With PBE force theorem, we obtain for MnNaSb (space group P4/nmm) (transition: Néel) a Curie-Weiss temperature by the force theorem of -2101 K, a magnon bandwidth by the force theorem of 102 meV and a magnon speed by the force theorem of 18.7 km/s.

With PBE force theorem, we obtain for MnS<sub>2</sub> (space group Fd-3m) (transition: Curie) a Curie-Weiss temperature by the force theorem of -4.0 K. Experimentally, MnS2 (Pa-3) has a Curie-Weiss temperature of -592 K.

With PBE force theorem, we obtain for layered perovskite NiK<sub>2</sub>F<sub>4</sub> (transition: Néel) a Curie-Weiss temperature by the force theorem of -485 K, a magnon bandwidth by the force theorem of 175 meV and a magnon speed by the force theorem of 75.4 km/s.

Calculations on Ga<sub>4</sub>PdMn (space group P4<sub>2</sub>/mmc) (transition: Néel) with PBE force theorem yield a Curie-Weiss temperature by the force theorem of -245 K, a magnon bandwidth by the force theorem of 210 meV and a magnon speed by the force theorem of 49.5 km/s.

With PBE force theorem, we obtain for L12 Fe3Ga (space group Pm-3m) (transition: Curie) a Curie-Weiss temperature by the force theorem of 1734 K, a magnon bandwidth by the force theorem of 521 meV and a spin-wave stiffness by the force theorem of 598 meV Å².

Calculations on Fe<sub>2</sub>CuKO<sub>4</sub> (space group P2<sub>1</sub>) (transition: Néel) with PBE force theorem yield a Curie-Weiss temperature by the force theorem of -2076 K, a magnon bandwidth by the force theorem of 356 meV and a magnon speed by the force theorem of 125.2 km/s.

With PBE force theorem, we obtain for Ir<sub>4</sub>FeMn (space group P4/mmm) (transition: Néel) a Curie-Weiss temperature by the force theorem of -849 K, a magnon bandwidth by the force theorem of 215 meV and a magnon speed by the force theorem of 33.3 km/s.

With PBE force theorem, we obtain for CrFeO<sub>3</sub> (space group R3c) (transition: Néel) a Curie-Weiss temperature by the force theorem of -1333 K, a magnon bandwidth by the force theorem of 198 meV and a magnon speed by the force theorem of 21.6 km/s.

Calculations on α-MnAs (transition: Curie) with PBE force theorem yield a Curie-Weiss temperature by the force theorem of 675 K, a magnon bandwidth by the force theorem of 186 meV and a spin-wave stiffness by the force theorem of 432 meV Å². When it is measured, the Curie-Weiss temperature is 285 K (NiAs type, from linear region above about 400 K, magnetic susceptibility).

Calculations on RhCoO<sub>4</sub> (space group P2/m) (transition: Curie) with PBE force theorem yield a Curie-Weiss temperature by the force theorem of 65 K.

Calculations on MnVP (space group Pnma) (transition: Néel) with PBE force theorem yield a Curie-Weiss temperature by the force theorem of 304 K, a magnon bandwidth by the force theorem of 249 meV and a magnon speed by the force theorem of 35.6 km/s.

Calculations on Fe3P (space group I-4) (transition: Curie) with PBE force theorem yield a Curie-Weiss temperature by the force theorem of 1302 K, a magnon bandwidth by the force theorem of 526 meV and a spin-wave stiffness by the force theorem of 270 meV Å². Experimentally, it has a Curie-Weiss temperature of 781 K.

With PBE force theorem, we obtain for Ni<sub>9</sub>H (space group I4/mmm) (transition: Curie) a Curie-Weiss temperature by the force theorem of 365 K, a magnon bandwidth by the force theorem of 437 meV and a spin-wave stiffness by the force theorem of 659 meV Å².

Calculations on MnBe<sub>2</sub>K<sub>2</sub>S<sub>4</sub> (space group C2/c) (transition: Néel) with PBE force theorem yield a Curie-Weiss temperature by the force theorem of -1553 K, a magnon bandwidth by the force theorem of 185 meV and a magnon speed by the force theorem of 75.9 km/s.

With PBE force theorem, we obtain for cubic Mn<sub>7</sub>LaO<sub>12</sub> (transition: Curie) a Curie-Weiss temperature by the force theorem of -233 K.

Calculations on SrMnIrO6 (space group P312) (transition: Néel) with PBE force theorem yield a Curie-Weiss temperature by the force theorem of -495 K, a magnon bandwidth by the force theorem of 222 meV and a magnon speed by the force theorem of 16.2 km/s.

With PBE force theorem, we obtain for Fe<sub>2</sub>CoGeO<sub>6</sub> (space group R3) (transition: Curie) a Curie-Weiss temperature by the force theorem of -906 K.

Calculations on RhMn<sub>3</sub>C (space group Pm-3m) (transition: Néel) with PBE force theorem yield a Curie-Weiss temperature by the force theorem of -847 K.

With PBE force theorem, we obtain for Co<sub>5</sub>Fe<sub>4</sub>Ti (space group P4/m) (transition: Curie) a Curie-Weiss temperature by the force theorem of 1678 K, a magnon bandwidth by the force theorem of 902 meV and a spin-wave stiffness by the force theorem of 514 meV Å².

Calculations on MnAl2O4 spinel (space group Fd-3m) (transition: Néel) with PBE force theorem yield a Curie-Weiss temperature by the force theorem of -329 K, a magnon bandwidth by the force theorem of 17 meV and a magnon speed by the force theorem of 4.7 km/s. In the lab, it shows a Curie-Weiss temperature of -139 K (by SQUID magnetometry, on a single crystal).

With PBE force theorem, we obtain for MnNiRb<sub>2</sub>Cl<sub>6</sub> (space group P4/mmm) (transition: Néel) a Curie-Weiss temperature by the force theorem of -506 K, a magnon bandwidth by the force theorem of 293 meV and a magnon speed by the force theorem of 41.7 km/s.

With PBE force theorem, we obtain for FeCoLiO<sub>3</sub> (space group C2/m) (transition: Curie) a Curie-Weiss temperature by the force theorem of -437 K.

With PBE force theorem, we obtain for NiO (space group P6<sub>3</sub>/mmc) (transition: Néel) a Curie-Weiss temperature by the force theorem of -648 K, a magnon bandwidth by the force theorem of 317 meV and a magnon speed by the force theorem of 115.0 km/s. When NiO (Fm-3m) is measured, the Curie-Weiss temperature is -1310 K and the highest magnon energy is 117 meV (roughly, at 78 K, by inelastic neutron scattering, on a crystal with four domains).

With PBE force theorem, we obtain for cubic Laves phase Fe<sub>2</sub>Sc (transition: Curie) a Curie-Weiss temperature by the force theorem of 1078 K, a magnon bandwidth by the force theorem of 470 meV and a spin-wave stiffness by the force theorem of 554 meV Å².